Simulation summary

r2SCAN gives YAg2O4 in C2/c, no. 15 an atomic volume of 12.6 Å³/atom.
r2SCAN gives Co2Ni3In in P21/m, no. 11 an atomic volume of 12.4 Å³/atom.
r2SCAN+U predicts that Li2Cu2O3 in P-1 has an atomic volume of 9.8 Å³/atom.
r2SCAN+rVV10 gives Rb5K4Pt2C4I5 in C2/m, no. 12 an atomic volume of 36.3 Å³/atom.
r2SCAN gives LaVAl2 in Pmmn, no. 59 an atomic volume of 22.2 Å³/atom.
r2SCAN+rVV10 gives Cu3Sb2 in P4/nmm an atomic volume of 17.9 Å³/atom.
r2SCAN+rVV10 gives TaIrSi in Pnma, no. 62 an atomic volume of 14.6 Å³/atom. In experiments on TaIrSi (Pnma), the volume is 14.64 Å³/atom (diffraction).
r2SCAN+rVV10 predicts that ZnBe2S3 in Cc, no. 9 has an atomic volume of 15.8 Å³/atom.
r2SCAN gives LaCo2Cu3 in P6/mmm an atomic volume of 14.9 Å³/atom.
r2SCAN gives LaMnCoSn2 in P4/nmm an atomic volume of 22.6 Å³/atom.
r2SCAN gives La3Y2Si5 in Amm2, no. 38 an atomic volume of 24.4 Å³/atom.
r2SCAN predicts that SrTa3O4 in C2/m, no. 12 has an atomic volume of 14.8 Å³/atom.
r2SCAN gives Y7Ge in P21/c, no. 14 (spin-unpolarized) an atomic volume of 31.4 Å³/atom.
HSEsol gives KMgSb in P4/nmm, no. 129 an atomic volume of 31.1 Å³/atom. In the lab, it shows a volume of 31.65 Å³/atom (diffraction).
r2SCAN+U predicts that MgNiZrO4 in P1, no. 1 has an atomic volume of 11.0 Å³/atom.
r2SCAN gives ZnAlN in R3m, no. 160 an atomic volume of 12.6 Å³/atom.
r2SCAN+rVV10 gives SnSi2O5 in I41/amd, no. 141 an atomic volume of 12.5 Å³/atom.
r2SCAN gives WGa9 in C2/m an atomic volume of 19.7 Å³/atom.
r2SCAN predicts that Zr4PtB6 in Cmmm, no. 65 has an atomic volume of 11.8 Å³/atom.
r2SCAN+rVV10 gives ScIn3Se6 in P21/m an atomic volume of 26.4 Å³/atom.
r2SCAN gives FeAl2 in P4/mmm an atomic volume of 15.4 Å³/atom.
r2SCAN+D4 gives LiAg3Se2 in P-3m1, no. 164 an atomic volume of 21.3 Å³/atom.
r2SCAN+U gives Mg13Cd2Zn3Ni3O21 in Cm an atomic volume of 9.7 Å³/atom.
r2SCAN+rVV10 predicts that TiIr2O7 in P2, no. 3 has an atomic volume of 11.1 Å³/atom.
r2SCAN predicts that LiSm2YTe5 in Cmc21, no. 36 has an atomic volume of 29.6 Å³/atom.
r2SCAN gives VCoB4 in R3m, no. 160 an atomic volume of 7.9 Å³/atom.
HSE06+D3 predicts that MoOBr2 in C2/c, no. 15 has an atomic volume of 24.6 Å³/atom.
r2SCAN+U predicts that Ni2Rh2O5 in P1, no. 1 has an atomic volume of 10.0 Å³/atom.
r2SCAN predicts that RbSr2AsI2 in Pmmn, no. 59 has an atomic volume of 39.9 Å³/atom.
r2SCAN predicts that Sc3Co4Pd2In2Sn in Immm, no. 71 has an atomic volume of 16.1 Å³/atom.
r2SCAN gives Ba2RuO4(O2) in Pbcm, no. 57 an atomic volume of 19.7 Å³/atom.
r2SCAN predicts that CuSi2 in Cmcm, no. 63 has an atomic volume of 15.8 Å³/atom.